When orthorhombic Al3GaN4 (Amm2) is calculated with vdW-DF3-opt1, the atomic volume is 10.8 A^3/atom.

When monoclinic In2Al2ZnCdO8 (Cm) is calculated with HSE06, the ΔHf is -1.94 eV per atom.

When tetragonal BiHfMg (P4/nmm) is calculated with HSE06, the D(E) averaged from about 0.2 eV below to about 0.2 eV above EF is 0.238 states/eV per atom.

As measured, TaO (Fm-3m) has a volume of 10.81 Å³/atom (diffraction). We ran r2SCAN on rhombohedral tantalum monoxide (R-3m) and found that its atomic volume is 11.0 A^3/atom.

When K2CdGeSe4 (I-4) is calculated with SevenNet-0+D3(BJ) (machine-learned potential), the ΔHf is -0.81 eV per atom.

When hexagonal Cu2SrMg (P6_3/mmc) is calculated with r2SCAN, the D(E) averaged from about 0.2 eV below to about 0.2 eV above EF is 0.443 states/eV per atom.

We ran HSE06+BSE on trigonal Hf2KN3 (P-3m1) and found that its refractive index n at 589 nm with electron-hole interaction is 2.810.

We ran HSE06 on monoclinic Ga2AlLa3Mg3Si3 (C2) and found that its ΔHf is -0.46 eV per atom.

We ran PET-OMat-S (machine-learned potential) on Ge2BiInSe5 (Cm) and found that its lowest ω_opt(Γ) (< 0 if imaginary) is -84.55 cm-1.

When cubic RhRuMgSi (F-43m) is calculated with SCAN, the D(E) averaged from about 0.2 eV below to about 0.2 eV above EF is 0.263 states/eV per atom and the average vF is 8.672 10⁵ m/s.

We ran MACE-MPA-0+D3(BJ) (machine-learned potential) on Ba4SnGeSeS7 (P1) and found that its atomic volume is 28.6 A^3/atom.

We ran AM05 on orthorhombic barium metavanadate (Pbam) and found that its atomic volume is 13.0 A^3/atom.

Measurements on YScO3 (phase not stated) find a band gap of 5.8 eV (film, co-sputtered on Ge). We ran r2SCAN0 on YScO3 (Imma) (at 15 GPa) and found that its calculated band gap Eg is 6.69 eV.

We ran HSE06 on cubic Ca3PBr3 (Pm-3m) and found that its atomic volume is 29.1 A^3/atom.

We ran HSE06 on tetragonal AlGaAg2O4 (I-4) (remark: doubtful) and found that its directional harmonic mean hole mass ⟨1/mh*⟩⁻¹ is 2.393 m_e.

We ran HSE06+BSE on Ba2HfO4 (I4/mmm) and found that its refractive index n at 589 nm with electron-hole interaction is 2.084.